ZrSe$_3$ (P2$_1$/m) by GFN1-xTB (tight binding) → cell volume per atom 22.0 Å³/atom; vs lab value: volume 23.89 Å³/atom (diffraction)
Mg$_2$Sc$_2$Zr (I4/mmm) by SevenNet-l3i5 (machine-learned potential) (remark: doubtful: it relaxed to a cell whose proportions differ from the given one's by over 8%; without LO-TO splitting) → ω$_{max}$(Γ) 204 1/cm
KH (R3m) by AFQMC → cohesive energy of the solid 1.844 eV per atom; vs lab value: KH (Fm-3m): cohesive energy 1.91 eV per atom (atomization energy per formula unit)
In4PSb3 (R3m), -1.5% biaxial strain in the (0001) plane by r²SCAN+SOC → elastic strain energy 4.621 meV atom⁻¹, average in-plane normal stress (+ tensile, − compressive) -1.545 GPa
Sn$_4$N (Cmmm) by TPSS → electronic density of states near the Fermi level (within about 0.2 eV) 0.465 states/eV per atom
tetragonal SiS2 (I-42d), +2.25% uniaxial strain along [110], other dimensions held by r²SCAN → ⟨d$_{NN}$⟩ 2.139 Å, shortest center-to-vertex distance in the Si coordination polyhedron 2.139 Å, longest Si–neighbour distance in the first coordination sphere 2.140 Å
MgZnS$_2$ (I4$_1$/amd) by PET-OMAD-S (machine-learned potential) → cell volume per atom 16.6 Å³/atom
NaBiHf$_2$O$_6$ (R3), +2% strain applied along the [11-20] axis by MACE-MPA-0 (machine-learned potential) → elastic strain energy 3.100 meV atom⁻¹, σ (uniaxial, tension positive) 3.609 GPa
Al$_2$NP (P-4m2) by PBEsol → unit cell dimension a 3.478 Å, cell parameter along the c axis 4.881 Å, density ρ 2.783 g cm⁻³, ⟨d$_{NN}$⟩ 2.058 Å, shortest center-to-vertex distance in the Al coordination polyhedron 1.980 Å, longest Al–neighbour distance in the first coordination sphere 1.980 Å
Sb$_6$S$_3$Se$_2$Te$_4$ (Cm) by rVV10 (remark: without LO-TO splitting) → ω$_{max}$(Γ) 228 1/cm
zinc-blende GaN (F-43m) by LDA → cell volume per atom 11.1 Å³/atom; vs lab value: GaN (P63mc): volume 11.52 Å³/atom (diffraction)
In$_5$AsSb$_4$ (I-4m2) by HSE06 → calculated bandgap 0.15 eV
BaMg$_2$SeS$_2$ (Immm), +3% strain applied along the [001] axis by r²SCAN (remark: without LO-TO splitting) → ω$_{max}$(Γ) 291 1/cm
chalcopyrite LiGaTe$_2$ by LDA → harmonic average of the effective mass of holes over crystal directions 0.321 mₑ
VTi$_2$W$_3$ (P4/mmm) by r²SCAN → calculated bandgap 0.00 eV
MgZn$_4$SeTe$_4$ (Imm2), +1.2% strain applied along the [001] axis by PBEsol (remark: doubtful) → ε(0) 10.8
LaSeO$_3$F (P-1) by SevenNet-l3i5+D3(BJ) (machine-learned potential) → cell volume per atom 19.2 Å³/atom
CsSnSb (P3m1) by HSE06 → cell volume per atom 41.6 Å³/atom
Sn6GeSi3 (R3m) by r²SCAN → cell volume per atom 29.1 Å³/atom
Ga$_4$Al$_2$P$_3$As$_3$ (P-4m2) by PBEsol+D3(BJ) → calculated E$_g$^dir 1.384 eV
WRu$_3$Si$_4$ (R3) by mBEEF → ΔE$_f$ -0.47 eV per atom
BaZn$_2$Al$_3$ (P6/mmm) by PBEsol → resistivity ρ at 300 K 13.8 uOhm cm
TaNbInC (P-3m1) by SCAN → cell volume per atom 15.5 Å³/atom
TaNb$_2$Mo$_5$ (I4/mmm), (001) in-plane biaxial strain of -1.5%, no out-of-plane cell relaxation by PET-OMat-S (machine-learned potential) → minimum optical phonon frequency ω$_{min}$ at the Γ point (imaginary modes negative) 129.8 1/cm